Calculated properties

monoclinic Zn2Si2PAs3 in No. 5, +1% biaxial strain parallel to (001)
functional: DFT (PBEsol)
remark: doubtful
static εr: 14.2

orthorhombic ScTaN2O in No. 26
functional: DFT (r2SCAN)
static εr: 31.3

rock-salt CaO in Fm-3m, -1.6% uniaxial strain along [110]
functional: DFT (PBEsol)
static εr: 15.1
measured: unstrained CaO (Fm-3m): static permittivity = 11.6

tetragonal Li2CdSiSe4 in No. 82
functional: r²SCAN+D3(BJ)
static εr: 7.8

monoclinic BaSr2Zn3O6 in No. 5, at a pressure of 3 GPa
functional: DFT (r2SCAN)
static εr: 12.5

cubic Ca3SbBr3 in No. 221
functional: DFT (PBEsol)
static εr: 12.1

tetragonal Mg2CuGaSe4 in No. 121, +2.4% strain along the [110] axis, no transverse cell relaxation
functional: DFT (PBEsol)
remark: doubtful
static εr: 10.0

trigonal KLuSe2 in No. 164, under biaxial strain of +2% in the (10-10) plane, other dimensions fixed
functional: DFT (PBEsol)
static εr: 13.7

monoclinic Na2LiTaO4 in No. 8
functional: DFT (PBEsol)
static εr: 45.6

CsNaH2 in R3m
functional: DFT (PBEsol)
remark: doubtful: two programs disagree under PBEsol
static εr: 14.8

tetragonal Rb2GaAlO4 in No. 82
functional: DFT (PBEsol)
static εr: 9.3

zinc-blende boron phosphide, under uniaxial strain of +1% in the [110] direction
functional: DFT (PBEsol)
static εr: 9.5
measured: unstrained BP (F-43m): static permittivity = 11

cubic BeCd3S4 in No. 215
functional: DFT (PBEsol)
static εr: 9.5

hexagonal BaCdBO3F in No. 174
functional: DFT (r2SCAN)
static εr: 13.8

LaAu5F8 in I-4m2
functional: DFT (PBEsol)
remark: doubtful
static εr: 9.7

rhombohedral Be2Zn3SSe4 in No. 160, at a pressure of 4 GPa
functional: DFT (PBEsol)
static εr: 8.7